formula	symmetry	system	functional	remark	result	measured
(0001)-oriented 2H-Ag surface	-	7.1 Å thick film	SevenNet-0 (machine-learned potential)	-	surface energy per unit area 0.74 J m⁻²	Ag (Fm-3m): mean surface energy 1.14 J/m² (crystal-vapour)
(11-20)-oriented Hg2AsI surface	R3m, no. 160	6.7 Å thick film	PBE	-	electron affinity 3.27 eV	-
BiSbSe3	R3m, no. 160	ultrathin sheet, 1-layer	LDA	-	ionization potential (IP) 5.66 eV	-
(11-20)-oriented Cr2SbTe surface	P-6m2, no. 187	8.0 Å thick film	HSE06	-	magnetic moment 1.76 Bohr magnetons per atom	-
(101)-oriented Ru3Ta2Ti surface	P4/mmm, no. 123	11.6 Å thick film	PBEsol	-	nearest-neighbor distance averaged over all atoms 2.598 Å; vertical distance between the film's topmost and bottommost nuclei 10.38 Å; smallest interatomic separation 2.476 Å	-
(001)-oriented PtSn4-type Sn4Ir surface	-	6.3 Å thick film	PBEsol	-	nearest-neighbor distance averaged over all atoms 2.610 Å; vertical distance between the film's topmost and bottommost nuclei 5.120 Å; smallest interatomic separation 2.581 Å	-
(0001)-oriented beta-Si3N4 surface	-	5.9 Å thick film	PBE0@PBE	-	ionization potential (IP) 7.42 eV	-
Sn2NiPtHf2	R3m, no. 160	-	PET-OMat-S (machine-learned potential)	without LO-TO splitting	highest phonon wavenumber at q = 0 (without LO–TO splitting) 218 cm⁻¹	-
(010)-oriented monoclinic NaOH surface	-	5.1 Å thick film	PBE+D3(BJ)	-	calculated minimum direct energy gap 2.507 eV	-
ZrSrTe6	Amm2, no. 38	ultrathin sheet, 1-layer	PBE+D3(BJ)	doubtful	E_vac − E_F 4.30 eV	-
SnNbS3Se	Cm, no. 8	ultrathin sheet, 2-layer stack	r2SCAN+SOC	-	DOS near E_F (about ±0.2 eV) 0.170 states/eV per atom	-
NiFe	R-3m	(10-10) surface, 5.7 Å film	PBEsol	-	DOS near E_F (about ±0.2 eV) 1.138 states/eV per atom; spin polarization around the Fermi energy -71.16 %; largest local spin magnetic moment μ_spin 2.851 μ_B	-
(010)-oriented W2VSi6 surface	C2/m, no. 12	9.0 Å thick film	PBE	doubtful: it includes the strain energy of another functional's geometry	surface energy per unit area 2.23 J m⁻²	-
BeMgO2	P3m1	(11-20) surface, 6.1 Å film	LDA	doubtful: it includes the strain energy of another functional's geometry	surface energy per unit area 0.85 J m⁻²	-
(110)-oriented IrTaSi2 surface	Pmn21, no. 31	10.0 Å thick film	PBE	-	DOS near E_F (about ±0.2 eV) 0.469 states/eV per atom	-
WC-type NbN	P-6m2	neutral N interstitial, 54-atom cell, Nb-rich	r2SCAN	-	formation energy 6.84 eV	-
2H-SnS2	-	ultrathin sheet, 1-layer	LDA	-	electron affinity 5.43 eV	SnS2 (P-3m1): electron affinity 4.16 eV (single crystal, 300 K, slight surface contamination, possible band bending, XPS and IPES)
vacancy-ordered double perovskite PdRb2Cl6	-	-	PBEsol	-	volume per atom 26.2 A^3/atom	volume 27.69 Å³/atom (diffraction)
tetragonal KSbF6	P42/mcm, no. 132	-	PBEsol	-	ΔE_f -2.58 eV per atom	-
MoSe2	-	P substituting for Se in a sheet, 12.5% P	r2SCAN	-	calculated max. energy gap near E_F 0.557 eV; calculated energy gap between occupied and unoccupied states 0.144 eV	-
TaMoS4	P-6m2, no. 187	neutral Mo vacancy, supercell size: 24 atoms, reference: pure elements	PET-OMat-S (machine-learned potential)	doubtful: it includes the strain energy of another functional's geometry	formation energy 6.45 eV	-
GeBiSbTe4	R3m, no. 160	-	LDA	-	direction-averaged hole mass m_h (harmonic mean) 0.059 m0	-
C15 Cr2Nb	-	neutral Nb antisite on the Cr site, 24-atom supercell, Cr-rich conditions	MACE-MPA-0 (machine-learned potential)	-	formation energy 0.81 eV	-
GeSi4C4Sn	R3m	-	GFN1-xTB (tight binding)	-	DOS near E_F (about ±0.4 eV) 0.088 states/eV per atom; G_VRH 75.52 GPa; E_VRH 193.9 GPa; stiffness matrix element C11 253.3 GPa; stiffness matrix element C12 68.70 GPa; stiffness matrix element C13 99.92 GPa	-
(010)-oriented ordered NbAs0.5P0.5 surface	Imm2, no. 44	8.5 Å thick film	r2SCAN+D3(BJ)-ATM	-	surface energy per unit area 2.93 J m⁻²	-
PtSnS4	C2/m, no. 12	-	LDA	-	volume per atom 19.7 A^3/atom	-
Ba2YCu3O8	P4/mmm	S substituting for O (site 1 of 3), 12.5% S	PBEsol	-	DOS near E_F (about ±0.4 eV) 0.593 states/eV per atom	-
(100)-oriented Ir2CeP2 surface	P4/nmm, no. 129	4.1 Å thick film	PBE	-	E_vac − E_F 4.25 eV	-
Al6As3SbP2	Cm, no. 8	neutral Al vacancy (site 1 of 4), supercell size: 36 atoms, reference: pure elements	PET-OMat-S (machine-learned potential)	-	formation energy 3.94 eV	-
Al3As2Sb	P3m1	-	MACE-MPA-0 (machine-learned potential)	-	stiffness matrix element C44 27.01 GPa; Poisson's ratio (Hill) 0.309; empirically estimated Vickers hardness 4.568 GPa	-
AlInS3	R32, no. 155	-	WC	-	average electron effective mass 0.13 m0	-
PtNiSi2	Pmn21	-	PBE	-	DOS near E_F (about ±0.2 eV) 0.279 states/eV per atom	-